First-principles data

TaCs2OCl5 (I4mm)
functional: r²SCAN
volume per atom: 30.4 Å^3/atom

ZnRu2W (P4/mmm)
functional: GGA-PBEsol
volume per atom: 13.9 Å^3/atom

TiGeSi (Cmmm)
functional: MS0
volume per atom: 15.0 Å^3/atom

BeK2O2 (I4/mmm)
functional: MACE-MPA-0 (machine-learned potential)
volume per atom: 18.6 Å^3/atom

Zn4Cu6VTa (I4/mmm)
functional: SG4
volume per atom: 12.7 Å^3/atom

GaAl3BP5 (R3m)
functional: HSE06
volume per atom: 18.7 Å^3/atom

Au3AgCs6I2 (I4mm)
functional: r²SCAN
volume per atom: 43.3 Å^3/atom

WMoSi2C4 (P3m1)
functional: GGA-PBEsol
volume per atom: 11.4 Å^3/atom

NiCuAg8 (Cmmm), -3% biaxial strain in the (001) plane
functional: GGA-PBEsol
volume per atom: 15.1 Å^3/atom

bcc tantalum
functional: PET-MAD-S 1.6 (machine-learned potential)
volume per atom: 18.1 Å^3/atom
measured: volume = 18.06 Å³/atom (diffraction)

OsMn2Si (Pmmm), -1.2% biaxial strain in the (100) plane
functional: r²SCAN
remark: doubtful
volume per atom: 12.2 Å^3/atom

PtNiCo2Zr8 (P422)
functional: AM05
volume per atom: 18.1 Å^3/atom

Ga2Zn2Y (I4/mmm)
functional: MACE-MPA-0 (machine-learned potential)
volume per atom: 18.5 Å^3/atom

KAu2PSe4 (I222)
functional: BEEF-vdW
volume per atom: 30.3 Å^3/atom

ZnFe2MnN (P4/mmm), +2% biaxial strain in the (110) plane
functional: r²SCAN
volume per atom: 11.7 Å^3/atom

W5Nb3 (P-4m2)
functional: WC
volume per atom: 16.8 Å^3/atom

TaIr (P4/mmm)
functional: rSCAN
volume per atom: 15.9 Å^3/atom
measured: TaIr (Pmma): volume = 15.47 Å³/atom (diffraction)

ordered Ti1.5Hf0.5AlC (P3m1)
functional: HSE06
volume per atom: 14.4 Å^3/atom

Tl2SnMg2Te4 (C2/m)
functional: GGA-PBEsol
volume per atom: 31.9 Å^3/atom

SnIn (P4/mmm), -2% uniaxial strain along [100]
functional: r²SCAN+SOC
remark: doubtful: the k-mesh, or the interpolation on it, may be too coarse
volume per atom: 26.6 Å^3/atom

InAlCdS4 (I-4)
functional: r²SCAN
volume per atom: 24.5 Å^3/atom

Hf5Ag (P4/mmm)
functional: GGA-PBEsol
volume per atom: 20.7 Å^3/atom

B1 zinc oxide, +0.75% uniaxial strain along [001]
functional: rigid-ion Morse (force field)
volume per atom: 9.1 Å^3/atom
measured: unstrained ZnO (P63mc): volume = 11.90 Å³/atom (298 K, diffraction)

Pt2KP2 (I4/mmm)
functional: rVV10
volume per atom: 22.1 Å^3/atom

stannite-type CdCu2SiTe4, +1.5% biaxial strain in the (001) plane
functional: PET-OMAD-S (machine-learned potential)
volume per atom: 27.7 Å^3/atom

Al6As5Sb (P-4m2), at 2 GPa
functional: TM
volume per atom: 23.0 Å^3/atom

Al6PAs4Sb (P3m1)
functional: PET-OMAD-S (machine-learned potential)
volume per atom: 23.4 Å^3/atom

ordered Al0.25In0.25Ga0.5P0.75As0.25 (Cm)
functional: GGA-PBEsol
volume per atom: 22.0 Å^3/atom

PdMoTi2 (P4/mmm)
functional: EAM (force field)
volume per atom: 16.7 Å^3/atom

ZnHf5 (P4/mmm)
functional: vdW-DF3-opt1
volume per atom: 20.2 Å^3/atom

Zn2Pt2LaEu (P-3m1)
functional: r²SCAN
volume per atom: 22.1 Å^3/atom

ordered Hg0.4Mg0.6S0.6Te0.4 (R3m)
functional: HSE06
volume per atom: 27.8 Å^3/atom